Simulation summary

Crystal	Symmetry	Functional	Total magnetic moment per atom [μ_B/atom]	experimental value
orthorhombic YCuS2	P212121	r²SCAN+rVV10	0.00	-
hexagonal KCd(CO3)F	P-6c2	DFT-HSE06	0.00	-
BiCdO2Br	Cmcm	r²SCAN+rVV10	0.00	-
orthorhombic GdWMoB6	Pmma	DFT-r2SCAN	0.75	-
KAuI2	I4/mcm	DFT-r2SCAN	0.00	-
monoclinic RbBiO2	C2/c	r²SCAN+U	0.00	-
RbAuTe	Cmcm	r²SCAN+rVV10	0.00	-
tetragonal BaVNiAs2	P4/nmm	DFT-PBE	0.00	-
CaNi4Sn	Cmmm	r²SCAN+rVV10	0.00	-
hexagonal LaMgGeH	P-6m2	DFT-PBE	0.00	-
Cu2ZnB2S5	C2	DFT-HSE06	0.00	-
triclinic Y2Hf3Zr2O13	P1	DFT-PBE	0.00	-
orthorhombic ScMgAl	Cmmm	DFT-r2SCAN	0.00	-
Cs2NaBiI6	I4/m	r²SCAN+rVV10	0.00	-
cubic LiThRhSn	F-43m	DFT-r2SCAN	0.00	-
monoclinic CsNaLa2O4	P2/m	r²SCAN+rVV10	0.00	-
KCO2F	Pna21	PBE0	0.00	-
monoclinic CuNiO2	C2	r²SCAN+U	0.00	-
orthorhombic KPaF6	Cmme	r²SCAN+rVV10	0.00	-
cubic KCrSe2	Fd-3m	DFT-r2SCAN	0.75	KCrSe2 (R-3m): saturation moment per atom 0.6825 μB (in a saturating field, 2 K, vibrating-sample magnetometry)
orthorhombic Rb2Te3	Cmc21	r²SCAN+rVV10	0.00	-
tetragonal CaHg2Tl	P4/mmm	DFT-r2SCAN	0.00	-
rhombohedral RbMnBrCl3	R3	DFT-r2SCAN	0.67	-
cubic CsNa2Sb	Fm-3m	DFT-r2SCAN	0.00	-
trigonal NiMn2F6	P-31m	DFT-PBE	0.89	-
rhombohedral CsRb4AuAs2	R-3m	r²SCAN+rVV10	0.00	-
tetragonal RbZnSb	P4/nmm	r²SCAN+rVV10	0.00	-
AcTeBr	Pnma	r²SCAN+D4	0.00	-
monoclinic LiBaMgAuAs2	C2/m	DFT-PBE	0.00	-
NpB3	R-3m	DFT-PBE	0.00	-
Ac6NiI10	P-1	r²SCAN+rVV10	0.00	-
Cs4PdBr2	Cmmm	r²SCAN+rVV10	0.00	-